First-principles data

## NaB15 (space group Imma)
PBE+D3 results
ΔH_f: -0.06 eV/atom

## CoCO3 (space group R-3c)
HSEsol results
calculated electronic band gap: 4.14 eV

## BiMg2VO6 (space group Pnma)
DFT-LDA results
electronic contribution to the dielectric constant: 4.17

## Zn3As2 (space group P42/nmc), on the r2SCAN structure
CAM-B3LYP results
calculated lowest direct bandgap: 2.76 eV
expt.: Zn3As2 (I41/acd): band gap = 1.0 eV